Calculated properties

SiS (Cmc21), +2% biaxial strain in the (010) plane by r2SCAN+D3(BJ) (remark: doubtful: the gap is so narrow that the bands may be crossed or inverted) -> calculated smallest direct gap 0.239 eV
B1 aluminum nitride by r2SCANh -> calculated smallest direct gap 7.383 eV [measured: AlN (F-43m): smallest direct gap 5.93 eV (film, spectroscopic ellipsometry)]
orthorhombic beryllium silicon nitride (Pna21), +1.6% isotropic strain within the (001) plane by HSE06 -> calculated smallest direct gap 6.734 eV
scheelite-type BaMoO4 (I41/a), +1.6% uniaxial strain along [100] by DD-r2SCANH -> calculated smallest direct gap 7.020 eV [measured: unstrained BaMoO4 (scheelite, I41/a): optical gap 4.5 eV (powder, ball-milled 5 h at 500 rpm, crystallite size 24 nm, UV-Vis absorption)]
B8 barium monoxide, +1% isotropic strain within the (10-10) plane by B3PW91 -> calculated smallest direct gap 4.230 eV [measured: unstrained BaO (NaCl type, Fm-3m): smallest direct gap 3.98 eV (single crystal, 2 K, direct gap at X point)]
CsSiS3 (P-1), +0.75% uniaxial strain along [100] by HSE06 -> calculated smallest direct gap 3.541 eV
CdO2 (cadmium peroxide) (Pa-3), with the lattice vectors of ZnO2 by HSE06 -> calculated smallest direct gap 3.994 eV
HgLi2Cl3I (P1) by PBEsol -> calculated smallest direct gap 2.431 eV